{"compound": "TiSn3S6Se2", "space_group": "P-3m1", "method": "HSE06+D3(BJ)", "theoretical widest band gap in the vicinity of the Fermi level [eV]": 1.102, "theoretical energy gap between occupied and unoccupied states [eV]": 1.102}
{"compound": "fluorite neptunia", "system": "Np-site Y, substitution level 1/8", "method": "B3PW91", "remark": "doubtful", "theoretical widest band gap in the vicinity of the Fermi level [eV]": 1.594, "theoretical energy gap between occupied and unoccupied states [eV]": 0.000, "experiment": "NpO2 (Fm-3m): optical gap = 2.85 eV (give or take 0.1, at room temperature, by optical absorption, on an epitaxial film)"}
{"compound": "KTlS", "space_group": "P21/m", "method": "r²SCAN+SOC", "theoretical widest band gap in the vicinity of the Fermi level [eV]": 1.732, "theoretical energy gap between occupied and unoccupied states [eV]": 1.732}
{"compound": "ordered PbS0.25Se0.5Te0.25", "space_group": "Cmmm", "method": "DFT-r2SCAN", "theoretical widest band gap in the vicinity of the Fermi level [eV]": 0.572, "theoretical energy gap between occupied and unoccupied states [eV]": 0.572}